Simulation summary

Compound; Space group; System; Method; Volume per atom [A^3/atom]; observed
NbCoPdSi2; I-4m2, No. 119; -; GGA-PBEsol; 13.7; -
BaCu2Se2; P-3m1, No. 164; -; GAM; 25.4; BaCu2Se2 (Pnma): volume 21.78 Å³/atom (diffraction)
LaIrGeN; P4/nmm; -; HSE06 hybrid DFT; 17.3; -
K2Na2HgAs2; R-3m, No. 166; -; PET-MAD-S 1.6 (machine-learned potential); 33.5; -
w-BN; P6_3mc, No. 186; -0.5% biaxial strain in the (11-20) plane; non-SCC DFTB (tight binding); 6.3; unstrained BN (F-43m): volume 5.91 Å³/atom (diffraction)
hexagonal Pd2Ge; -; -; PET-OMat-S (machine-learned potential); 15.4; -
LiBaAlBi2; I-4m2, No. 119; -; r2SCAN meta-GGA; 29.9; -
Ti3Si4C7; R3m, No. 160; -1% biaxial strain in the (10-10) plane; PET-OMat-S (machine-learned potential); 11.5; -
Sc3Pd2Ni; P4/mmm, No. 123; -1% uniaxial strain along [110]; HSE06 hybrid DFT; 17.1; -
Ga2AlN2Sb; Cm, No. 8; -; r2SCAN meta-GGA; 15.1; -
CuAgIn; Cc, No. 9; -; PET-OMat-S (machine-learned potential); 17.8; -
rhombohedral graphite (C); -; at 4.5 GPa; DFT-LDA; 7.6; C (R-3m) at ambient pressure: volume 8.74 Å³/atom (diffraction)
CaNi3ZnAl; P2/m, No. 10; -; vdW-DF; 15.7; -
Sc2SeTe; P6_3/mmc, No. 194; -; HSE06 hybrid DFT; 22.9; -
Ga2SiS; I-42d; -1% uniaxial strain along [100]; r2SCAN-L; 21.5; -
PdPtAgGa; I4/mmm, No. 139; -; rev-vdW-DF2; 15.6; -